Computed values

r²SCAN run on chromium vanadium oxide CrVO4 (space group Cc) finished: volume = 9.9 Å³/atom; vs observed: CrVO4 (Cmcm): volume 11.38 Å³/atom (diffraction)
r²SCAN run on Ta-Os-Be compound Ta2Os3Be (space group P63/mmc) finished: volume = 14.6 Å³/atom
r²SCAN run on Ni3Pt3GeSi2 (space group P-62m), no spin finished: volume = 12.9 Å³/atom
r2SCAN+rVV10 run on potassium niobium oxide KNbO2 (space group R-3m) finished: volume = 12.6 Å³/atom
r2SCAN+rVV10 run on cesium tantalum arsenide CsTaAs2 (space group I-42d) finished: volume = 36.9 Å³/atom
r²SCAN run on Mn-Ir compound MnIr2 (space group P4/mmm) finished: volume = 13.8 Å³/atom
r²SCAN run on cesium rhodium hydride Cs2RhH5 (space group Fmm2) finished: volume = 23.3 Å³/atom
r2SCAN+rVV10 run on sodium nickel osmium oxide Na2NiOsO6 (space group P21/c) finished: volume = 10.5 Å³/atom
PBE run on MgTiNi2Sb2 (space group R3m) finished: volume = 18.1 Å³/atom
r2SCAN+U+rVV10 run on TlWOCl4 (space group C2/m) finished: volume = 23.3 Å³/atom
HSE06 run on sodium lithium yttrium antimonide NaLi5YSb3 (space group P63mc) finished: volume = 21.9 Å³/atom
PBEsol run on AgIO3 (space group Pna21) finished: volume = 14.8 Å³/atom; vs observed: AgIO3 (Pca21): volume 15.94 Å³/atom (diffraction)